Measurements on Y2O3 (Ia-3) find an electron affinity of 1.84 eV. At the HSE06@PBE level, the (0001) rhombohedral Y2O3 surface (space group R-3c, #167) (7.6 Å film) shows an electron affinity of 1.1 eV.

At the GGA-PBEsol level, the neutral nitrogen self-interstitial in willemite-II Si3N4 (28-atom cell) shows a net spin moment of the cell of 1 μB and a largest spin moment on one atom of 0.322 μB.

According to r2SCAN meta-GGA, cubic ordered Sn0.375Si0.625 (space group P-43m, #215) has a bulk modulus of 70 GPa.

According to DFT-LDA, monoclinic CuAgNa2O4 (space group Pm, #6) (under +0.5% of biaxial strain in the (100) plane (on the ordered crystal's own axes)) has a calculated widest gap near the Fermi level of 0.287 eV and a calculated gap between filled and empty levels of 0.287 eV.

At the GGA-PBEsol level, the (11-20) rhombohedral ordered Sc0.5Al0.5N surface (space group R-3m, #166) (7.6 Å film) shows an ionization potential of 3.8 eV.

At the DFT-LDA level, a sheet of rhombohedral ZnGeBr6 (space group R3, #146) (2 layers) shows an ionization potential of 7.1 eV.

According to DFT-LDA, the (010) monoclinic BiCdS2Br surface (space group C2/m, #12) (8.0 Å film) (remark: doubtful: it includes the strain energy of another functional's geometry) has a surface energy of 0.5 J/m2.

At the PET-OMat-S+D3(BJ) (machine-learned potential) level, a neutral silicon-on-germanium antisite in monoclinic SnGeSiN4 (space group P2_1/m, #11) (28-atom cell, from the pure elements) shows a formation energy of -2.3 eV.

At the GGA-PBE level, the (110) surface of γ-TiCu (space group P4/nmm) (4.4 Å film) shows a work function of 4.2 eV.

At the GGA-PBEsol level, a neutral oxygen vacancy (site 2 of 2) in tetragonal WO3 (space group P4/mmm, #123) (under -0.5% of biaxial strain in the (001) plane, 32-atom cell, W-rich) (remark: doubtful) shows a formation energy of 0.1 eV.

At the GGA-PBEsol level, the (0001) β-Ge3N4 surface (space group P6_3/m, #176) (4.6 Å film) shows an ionization potential of 6.1 eV.

At the PET-OMat-S+D3(BJ) (machine-learned potential) level, Cd2As3P (space group C2) shows a volume of 24 Å³/atom.

According to r2SCAN meta-GGA, monoclinic NiCo2VSi2 (space group P2_1/m, #11) has a density of states within about 0.4 eV of the Fermi level of 0.773 states/eV per atom.

At the PW91 level, substitutional titanium on the bismuth site in tetragonal Bi2LuO4Cl (space group P4/mmm, #123) (12.5% Ti) shows a calculated widest gap near the Fermi level of 1.440 eV and a calculated gap between filled and empty levels of 0.000 eV.

As measured, undoped PbTe (rock-salt, Fm-3m) has a band gap of 0.3 eV. According to r2SCAN meta-GGA, substitutional bismuth on the lead site in altaite (PbTe) (1 in 16) has a calculated widest gap near the Fermi level of 0.772 eV and a calculated gap between filled and empty levels of 0.000 eV.

According to GGA-PBE, a neutral Mg vacancy in wurtzite MgTe (space group P63mc) (36-atom cell) has a net spin moment of the cell of 2 μB and a largest spin moment on one atom of 0.201 μB.

At the GGA-PBEsol level, substitutional sodium on the lithium site in orthorhombic Co2LiO4 (space group Imma, #74) (1 in 4) shows a lattice constant a of 5.584 Å, a lattice constant b of 5.705 Å, a lattice constant c of 8.079 Å, a mean distance from the doped site to its 6 nearest neighbours of 2.141 Å and a change in volume per atom of 2.436 %.

In experiments on undoped In2ZnSe4 (thiogallate, I-4), the band gap is 1.74 eV (300 K, indirect, optical). At the GGA-PBE level, a neutral indium-on-zinc antisite in defect chalcopyrite In2ZnSe4 (under -1% of biaxial strain in the (001) plane, 35-atom cell) shows a calculated widest gap near the Fermi level of 0.875 eV and a calculated gap between filled and empty levels of 0.000 eV.

According to HSE03, a sheet of monoclinic Sn2ZrSe6 (space group C2/m, #12) (2 layers) has an ionization potential of 6.3 eV.

According to MACE-MPA-0 (machine-learned potential), Ta2NbCN2 (space group Amm2) (remark: without LO-TO splitting) has a highest zone-center phonon of 568 cm-1.

According to GGA-PBE, a neutral germanium vacancy (site 2 of 5) in monoclinic ordered GeS0.2Te0.8 (space group Cm, #8) (30-atom cell) has a mean outward shift of the defect site's first shell of neighbours of 0.299 Å and a largest shift of a host atom of 0.459 Å.

According to GGA-PBEsol, the (111) surface of Ru2P (space group Fm-3m) (9.5 Å film) has a density of states within about 0.2 eV of the Fermi level of 1.325 states/eV per atom.

At the PET-OMAD-S+D3(BJ) (machine-learned potential) level, the (11-20) rhombohedral Al2CS surface (space group R3m, #160) (8.7 Å film) shows a surface energy of 1.6 J/m2.

Measurements on WP2 (C2/m) find a volume of 14.60 Å³/atom (diffraction). According to GGA-PBE, alpha-WP2 has a volume of 15 Å³/atom.